When nevskite (BiSe) is calculated with r2SCAN+rVV10, the vibrational free energy at 50 K is 16 meV per atom, the vibrational free energy at 100 K is 7 meV per atom, the vibrational free energy at 200 K is -25 meV per atom, the vibrational free energy at 298 K is -69 meV per atom, the vibrational free energy at 600 K is -248 meV per atom and the vibrational free energy at 1000 K is -545 meV per atom.

We ran r2SCAN on Mn7Pd9 (I4/mmm) (remark: without LO-TO splitting) and found that its highest-frequency Γ mode without LO–TO splitting is 231 cm-1.

When In2AlF9 (P321) is calculated with r2SCAN, the maximum polar-mode LO frequency ω_LO is 721 cm-1.

We ran r2SCAN on Li2Ca2Si5O13 (P-1) and found that its frequency ω of the strongest infrared-active mode is 982 cm-1, its integrated intensity of the strongest infrared absorption band is 1890 km/mol, its sum of IR intensities is 15262 km/mol and its maximum polar-mode LO frequency ω_LO is 1234 cm-1.

When Sr4PbI4 (C2/m) (at 300 K) is calculated with r2SCAN+rVV10, the median group speed of heat-carrying modes in the direction of best heat conduction is 1.0 km s⁻¹ and the median lifetime of heat-carrying phonons along the direction of highest thermal conductivity is 13 ps.

We ran HSE06 + SOC on LaInSe2 (Amm2) and found that its ratio of c-axis electrical conductivity to relaxation time at room temperature without doping is 0.0015 ×10¹⁸ per Ω m s, its ratio of c-axis electrical conductivity to relaxation time at 600 K without doping is 0.075 ×10¹⁸ per Ω m s and its ratio of c-axis electrical conductivity to relaxation time at 900 K without doping is 0.33 ×10¹⁸ per Ω m s.

When electrons as charge carriers in ordered CdTe0.5Se0.5 (R3m) is calculated with r2SCAN + SOC (remark: The undoped crystal's own electrons and holes change the coefficient by 10 μV/K or more up to 10¹⁸ per cm³ at 900 K, and the second set's often at heavier doping and lower temperature too. Those values hang on the gap, and on giving electrons and holes the same relaxation time. r2SCAN usually makes a gap too narrow. HSE06 gives these bands a gap of 0.77 eV), the maximum PF/τ at room temperature is 1.1 ×10¹⁰ W/(m K² s), the maximum PF/τ at 600 K is 3.1 ×10¹⁰ W/(m K² s) and the maximum PF/τ at 900 K is 5.9 ×10¹⁰ W/(m K² s).

We ran r2SCAN+rVV10 on RbSb2 (C2/m) (evaluated at temperature T = 300 K) and found that its a-axis lattice thermal conductivity is 0.57 W/m-K, its phonon thermal conductivity along b is 1.4 W/m-K and its lattice thermal conductivity κ_l in the c direction is 0.61 W/m-K.

When electrons as charge carriers in AlGeO3 (P-31m) is calculated with HSE06 + SOC, the thermoelectric power at 900 K and a carrier density of 1e+18 cm⁻³ is -530 uV/K, the thermoelectric power at 900 K and a carrier density of 1e+19 cm⁻³ is -334 uV/K and the thermoelectric power at 900 K and a carrier density of 1e+20 cm⁻³ is -154 uV/K.

We ran r2SCAN on Ag2SiS3 (Cc) (remark: signs depend on the cell's orientation) and found that its r11^ion is 3.35 pm/V, its r21^ion is -1.59 pm/V, its r62^ion is -0.98 pm/V, its r51^ion is 1.59 pm/V, its r42^ion is 0.89 pm/V and its r23^ion is 0.55 pm/V.

We ran r2SCAN on CrAsSe (P2_13) and found that its mean on-site force constant Φ_ii of Cr is 165 N/m, its mean on-site force constant Φ_ii of As is 153 N/m and its mean on-site force constant Φ_ii of Se is 146 N/m.

When SrSiTeO6 (P312) is calculated with r2SCAN, the ε_∞ is 3.14, the vibrational part of the static dielectric constant is 5.60, the index of refraction (n) is 1.77, the birefringence magnitude is 0.139, the sub-bandgap reflectance is 0.077 and the high-frequency polarizability α_∞ is 11.5 Å³ per formula unit.

Experimentally, EuBi2O4Cl (P4/mmm) has a volume of 16.82 Å³/atom (diffraction). We ran r2SCAN on EuBi2O4Cl (P4/mmm) and found that its cell volume per atom is 17.1 A^3/atom.

When ZrAl3-type MgPd3 is calculated with r2SCAN, the maximum phonon energy is 32 meV.

When electrons as charge carriers in aluminate sodalite Sr4Al6O12Se is calculated with HSE06 + SOC, the thermoelectric power at 600 K and a carrier density of 1e+18 cm⁻³ is -470 uV/K, the thermoelectric power at 600 K and a carrier density of 1e+19 cm⁻³ is -275 uV/K and the thermoelectric power at 600 K and a carrier density of 1e+20 cm⁻³ is -107 uV/K.

We ran r2SCAN on CrN (Cmcm) and found that its frequency of the highest phonon mode is 691 cm-1, its mean phonon frequency is 423 cm-1, its Debye temperature from the first moment of the phonon density of states is 812 K, its widest gap in the phonon density of states is 0 cm-1, its zero-point energy (ZPE) is 78.7 meV per atom and its specific heat capacity at constant volume c_V (T = 298 K) is 0.533 kJ/(kg K).